Ba3Ag3AuIn2 in Cm, +1% biaxial strain in the (100) plane, other dimensions held; MVS; electronic DOS in a window of about ±0.2 eV centered on the Fermi energy 0.645 states/eV per atom
C₁₄H₁₆N₂S₆ in P-1, triclinic, 4 GPa; HSE06+D3(BJ); computed minimum direct band gap 1.853 eV
silicon disulfide (SiS₂) in C2/c, monoclinic; DFT (r2SCAN); E_f -0.53 eV atom⁻¹ [measured: SiS2 (Ibam): formation enthalpy = -250.6 kJ/mol (298 K)]
ZrCaK₂Se₄ in P2/m, monoclinic; DFT (PBEsol); E_f -1.51 eV atom⁻¹
Pd2AgS4 in P2/m; MACE-MPA-0 (machine-learned potential); E_f -0.16 eV atom⁻¹
AmP in Fm-3m; DFT (PBEsol); atomic volume 22.3 A^3/atom [measured: volume = 23.29 Å³/atom (diffraction)]
Zn₃Mg₃Se₅Te in P3m1, trigonal; PET-OMat-S (machine-learned potential); polycrystalline shear modulus in the Voigt-Reuss-Hill approximation 19.10 GPa; Young's modulus (Voigt–Reuss–Hill average) 50.41 GPa; stiffness matrix element C11 74.08 GPa; stiffness matrix element C12 36.91 GPa; stiffness matrix element C13 28.89 GPa; stiffness matrix element C33 82.28 GPa
Mn₈VW₃ in P3m1, trigonal; DFT (r2SCAN); theoretical density 12.01 g/cm3; mean distance to the closest neighbouring atom 2.423 Å; a-axis lattice constant 4.666 Å; c lattice constant 7.640 Å; mean distance between the vanadium site and the 16 closest atoms 2.756 Å
Mn in P63/mmc, at 10 GPa; DFT (r2SCAN); electronic DOS in a window of about ±0.2 eV centered on the Fermi energy 1.194 states/eV per atom
ZrAs2O6F2 in P-3m1, -2.4% uniaxial strain along [0001]; SevenNet-0+D3(BJ) (machine-learned potential); atomic volume 15.4 A^3/atom
NaCl-type chromium monocarbide, -1% biaxial strain parallel to (001); MACE-MPA-0 (machine-learned potential); minimum optical phonon frequency ω_min at the Γ point (imaginary modes negative) 145.2 cm^-1
CTe2 in Pbcn, at 1.5 GPa; GW (G₀W₀@r2SCAN); computed minimum direct band gap 1.369 eV
ordered PbHf₀.₅Ti₀.₅O₃ in Fm-3m, cubic; DFT (r2SCAN) (remark: doubtful); mean distance between the hafnium site and the 6 closest atoms 2.062 Å
ordered Ga₀.₅Al₁.₅NP in P3m1, trigonal, -1.5% biaxial strain parallel to (11-20); DFT (PBEsol); E(ε) − E(0) 4.798 meV/atom; mean biaxial stress (tension positive) -3.312 GPa
RhAuGeS₄ in Imma, orthorhombic, -0.75% biaxial strain parallel to (100); hybrid DFT (HSE06); computed minimum direct band gap 1.524 eV; E(ε) − E(0) 1.286 meV/atom; mean biaxial stress (tension positive) -1.429 GPa
Sc2Hg3Sb4 in P-43m, +3.6% uniaxial strain along [110], other dimensions held; revTPSS (remark: doubtful: the gap is so narrow that the bands may be inverted); CBM effective mass 0.08 m₀
Zn6NAsBi2 in Fm-3m; hybrid DFT (HSE06); computed bandgap 0.00 eV
Zn₆FePtBa₂ in Fm-3m, cubic; DFT (r2SCAN); theoretical density 6.848 g/cm3; mean distance to the closest neighbouring atom 2.549 Å; a-axis lattice constant 9.620 Å; mean distance between the iron site and the 6 closest atoms 2.313 Å
Ga₂NP in Cm, monoclinic; DFT (LDA); E_f -0.49 eV atom⁻¹
Ni2Cu3 in Immm, +2% biaxial strain in the (100) plane, other dimensions held; MEAM (force field); E(ε) − E(0) 9.916 meV/atom; mean biaxial stress (tension positive) 6.584 GPa
CdAgCsSe₂ in I-4m2, tetragonal, using the CsAgCdTe₂ cell parameters; rev-vdW-DF2; computed minimum direct band gap 0.510 eV
ZrMgS₂ in P6₃/mmc, hexagonal; DFT (PBEsol); computed bandgap 0.36 eV
SnCa₂Te₃ in P-3m1, trigonal; DFT (r2SCAN); stiffness matrix element C13 29.23 GPa; stiffness matrix element C33 67.11 GPa; stiffness matrix element C44 35.01 GPa; ν_H 0.241; polycrystalline longitudinal elastic wave velocity v_l 3.911 km s⁻¹; speed of sound (shear waves, polycrystal) 2.286 km s⁻¹
Pt₂PdSb₂ in R-3m, rhombohedral, +1% uniaxial strain parallel to [11-20]; SG4; electronic DOS in a window of about ±0.2 eV centered on the Fermi energy 0.365 states/eV per atom; E(ε) − E(0) 0.299 meV/atom; longitudinal stress in uniaxial tension (+) or compression (−) 0.495 GPa